{"formula": "AlMn6Si", "sg": "P4/mmm", "xc": "r2SCAN", "E_f [eV/atom]": -0.2}
{"formula": "γ-Si3N4", "measured": "formation enthalpy = -776 kJ/mol (powder, oxide melt drop solution calorimetry)", "xc": "r2SCAN", "E_f [eV/atom]": -1.1}
{"formula": "In2Ti4C3", "sg": "P6_3/mmc", "xc": "r2SCAN+rVV10", "E_f [eV/atom]": -0.8}
{"formula": "VFeSi2O6", "sg": "Pbca", "xc": "r2SCAN+U", "E_f [eV/atom]": -2.6}
{"formula": "PdNbTe5", "sg": "Cmcm", "xc": "r2SCAN+rVV10", "E_f [eV/atom]": -0.4}
{"formula": "Sc3K3Po2Se4", "sg": "C2/m", "xc": "r2SCAN", "E_f [eV/atom]": -1.6}
{"formula": "Ir2CsSi2", "sg": "I4/mmm", "xc": "r2SCAN", "E_f [eV/atom]": -0.5}
{"formula": "PtP4F12", "sg": "I-43m", "xc": "HSE06+D3", "E_f [eV/atom]": -2.4}
{"formula": "IrPt3Si2", "sg": "Pmn21", "xc": "r2SCAN", "E_f [eV/atom]": -0.8}
{"formula": "Mo5Zr7C12", "sg": "P-62m", "xc": "r2SCAN", "E_f [eV/atom]": -0.6}
{"formula": "Zn2SrO3", "sg": "Immm", "xc": "HSE06", "E_f [eV/atom]": -1.9}
{"formula": "ordered TiRu2Sn0.5Ge0.5", "sg": "I4_1/amd", "xc": "r2SCAN+rVV10", "E_f [eV/atom]": -0.7}
{"formula": "CuNi2Ta", "sg": "C2/m", "xc": "r2SCAN", "E_f [eV/atom]": -0.2}
{"formula": "Ni4La3", "sg": "R-3", "xc": "r2SCAN", "E_f [eV/atom]": -0.2}
{"formula": "NaAlSnP2", "sg": "R3m", "xc": "r2SCAN+rVV10", "E_f [eV/atom]": -0.5}
{"formula": "VNb2Ba3O9", "sg": "P-3m1", "xc": "r2SCAN", "E_f [eV/atom]": -3.1}